When Fe<sub>3</sub>Co<sub>3</sub>Pt<sub>2</sub> (space group Fmmm) (-2.25% biaxial strain in (010), no Poisson relaxation) is calculated with SevenNet-l3i5 (machine-learned potential), the ΔE vs. the undeformed cell is 24.15 meV/atom and the mean in-plane stress σ<sub>∥</sub> (positive = tensile) is -14.66 GPa. We ran WC on NiAu2Cu5 (space group Pmmm) and found that its calculated band gap E<sub>g</sub> is 0.00 eV. We ran HSE06+D3 on Ga8Se5S3 (space group P3m1) (at 1 GPa) and found that its volume per atom is 22.9 Å^3/atom. We ran evGW0@PBEsol on Ga<sub>3</sub>Al<sub>3</sub>Sb<sub>2</sub>PAs<sub>3</sub> (space group Cm) (-1.5% strain applied along the [100] axis) and found that its calculated band gap E<sub>g</sub> is 1.20 eV. When Sn<sub>4</sub>Ta<sub>4</sub>TeSe<sub>3</sub> (space group I4mm) is calculated with rVV10, the N(E) within ~0.4 eV of E<sub>F</sub> is 0.424 states/eV per atom. In the lab, C6H11Cl3O2 (P21/c) at ambient pressure shows a volume of 10.45 Å³/atom (223 K, diffraction). We ran r2SCAN+D4 on C<sub>6</sub>H<sub>11</sub>Cl<sub>3</sub>O<sub>2</sub> (space group P2<sub>1</sub>/c) (at p = 4 GPa) and found that its volume per atom is 8.5 Å^3/atom. When Ta<sub>3</sub>NbRu<sub>2</sub> (space group P-1) is calculated with OFR2 (remark: doubtful: it includes the strain energy of another functional's geometry), the energy per atom referenced to the Amm2 atomic arrangement is -1.551 meV/atom. When Fe<sub>2</sub>Pd<sub>2</sub>Ni<sub>5</sub> (space group C2/m) ((010) plane strained biaxially by -1.5%) is calculated with DFT-PBEsol, the calculated band gap E<sub>g</sub> is 0.00 eV.